We ran HSE03 on rock-salt SnSe (Fm-3m) (on the lattice of PbSe) (remark: doubtful: the step to a band edge, which was taken from another method's bands, may not hold here) and found that its theoretical band gap is 0.00 eV. As measured, unstrained SnSe (Pnma) has a band gap of 0.9 eV (indirect).
We ran PBE on Cr3 Li2 Mn1 O8 (P6₃mc) (at the lattice parameters of Li₂MnV₃O₈) and found that its magnetic moment is 0.79 μB per atom.
When Zr4C3N (Pm-3m) is calculated with PBE, the mean atomic volume is 12.8 Å³ per atom.
We ran PBEsol on Co9 Mo1 Ta2 (R3m) ((0001) in-plane biaxial strain of -0.8%) and found that its mean atomic volume is 11.2 Å³ per atom.
When L10 NiFe (P4/mmm) (ε_[100] = +1%, uniaxial) is calculated with EAM (force field), the mean atomic volume is 10.3 Å³ per atom. Experiment gives unstrained NiFe (P4/mmm) a volume of 11.49 Å³/atom (diffraction).
When ordered NaCl₀.₆I₀.₄ (C2/m) ((001) in-plane biaxial strain of -0.5%) is calculated with PBE, the maximum distance from Na to its first-shell neighbors is 3.298 Å and the perpendicular strain ε_⊥ along the (001) normal is 0.393 %.
We ran PBE+D3(BJ) on ordered MoS₁.₅Se₀.₅ (P3m1) (+3.6% strain along the [11-20] axis, no transverse cell relaxation) and found that its theoretical min. direct gap is 1.117 eV.
We ran PBEsol on Ag5LiF6 (P-3m1) (remark: doubtful) and found that its mean density of states in a window of roughly ±0.4 eV centred on E_F is 0.093 states/eV per atom.
When Hf1 Ir2 Ni1 Si4 (Pm) ((010) in-plane biaxial strain of +1.6%) is calculated with PBE, the lattice parameter a is 5.087 Å, the cell parameter along the b axis is 3.701 Å, the c lattice constant is 6.473 Å, the ρ is 10.15 g cm⁻³, the nearest-neighbor distance averaged over all atoms is 2.399 Å and the d_min(Hf–first shell) is 2.671 Å.
When Ag2 Ge1 In2 S6 (Cc) ([010], [001] shear strain component = +3.38%) is calculated with LDA, the orientationally averaged effective hole mass (harmonic average) is 0.889 m_0.
When ordered HgSe₀.₄Te₀.₆ (I-4m2) is calculated with PET-OMAD-S+D3(BJ) (machine-learned potential), the mean atomic volume is 31.1 Å³ per atom.
When Mg4 Mn1 Ni3 O8 (R-3m) is calculated with PBE+U, the E_f is -2.24 eV/atom.
When cubic lanthanum cobaltite (Pm-3m) (pressure: 6 GPa) is calculated with PBEsol, the lattice parameter a is 3.744 Å, the ρ is 7.778 g cm⁻³, the nearest-neighbor distance averaged over all atoms is 2.027 Å, the d_min(Co–first shell) is 1.872 Å, the maximum distance from Co to its first-shell neighbors is 1.872 Å and the dilatation ΔV/V is -2.612 %. In the lab, LaCoO3 (Pm-3m) at ambient pressure shows a = 3.82 Å (diffraction). In the lab, LaCoO3 (R-3c) at ambient pressure shows a density of 7280 kg/m³ (298 K, theoretical density from lattice constants).
When C1 Cr1 Fe1 N1 (P3m1) ((0001) in-plane biaxial strain of -1.6%) is calculated with PBE, the mean density of states in a window of roughly ±0.2 eV centred on E_F is 0.644 states/eV per atom, the average Fermi velocity is 2.326 10⁵ m/s, the spin polarization around the Fermi energy is -28.19 %, the maximum atom-resolved spin moment is 1.073 μ_B, the strain-induced change in total energy is 4.634 meV per atom and the mean in-plane normal stress in the tension-positive convention is -3.329 GPa.
When C1 F5 Y3 (P-62m) is calculated with optB88-vdW (remark: doubtful: it includes the strain energy of another functional's geometry), the E_f is -3.25 eV/atom.
We ran LDA on an atomically thin sheet of Se1 Te1 W1 (remark: without LO-TO splitting) and found that its top zone-centre optical mode is 286 1/cm.
When zinc-blende aluminum phosphide ((110) in-plane biaxial strain of -1%) is calculated with PBEsol, the lowest ω_opt(Γ) (< 0 if imaginary) is 439.6 1/cm, the mean electronic dielectric constant ε_∞ is 8.310 and the directionally averaged long-wavelength refractive index is 2.883. When unstrained AlP (F-43m) is measured, the electronic permittivity is 7.54 and the refractive index is 3.03 (near the band gap wavelength).
When RhCo2Ni (Pmm2) (-2.4% uniaxial strain along [010]) is calculated with PBEsol, the magnetic moment is 1.21 μB per atom.
When Pt1 Ti2 V1 (Fm-3m) is calculated with PBEsol, the mean atomic volume is 14.6 Å³ per atom.
When Co1 Cu1 Mn2 Sb2 (R3m) is calculated with PET-OMat-S (machine-learned potential), the C44 is 46.55 GPa, the Poisson's ratio (Voigt–Reuss–Hill average) is 0.288, the isotropic aggregate V_P is 4.554 km/s, the isotropic aggregate V_S is 2.483 km/s and the Debye temperature from elastic constants is 316.8 K.
When B1 O4 Ta1 (I4₁/amd) is calculated with LDA, the mean atomic volume is 8.7 Å³ per atom. In the lab, it shows a volume of 8.82 Å³/atom (diffraction).
We ran PBE on ordered InP₀.₂₅As₀.₇₅ (Pmm2) ((001) in-plane biaxial strain of +2.4%) and found that its theoretical band gap is 0.00 eV.
We ran PBE on Pb3 Sn1 Te4 (P4/mmm) ((001) in-plane biaxial strain of +2.4%) and found that its orientationally averaged effective hole mass (harmonic average) is 0.111 m_0 and its mean in-plane normal stress in the tension-positive convention is 2.326 GPa.
We ran HSE06@PBE on As1 B2 Sb1 (P3m1) (ε_biax = -2.4% in the (0001) plane, all other strains zero) and found that its theoretical min. direct gap is 2.197 eV.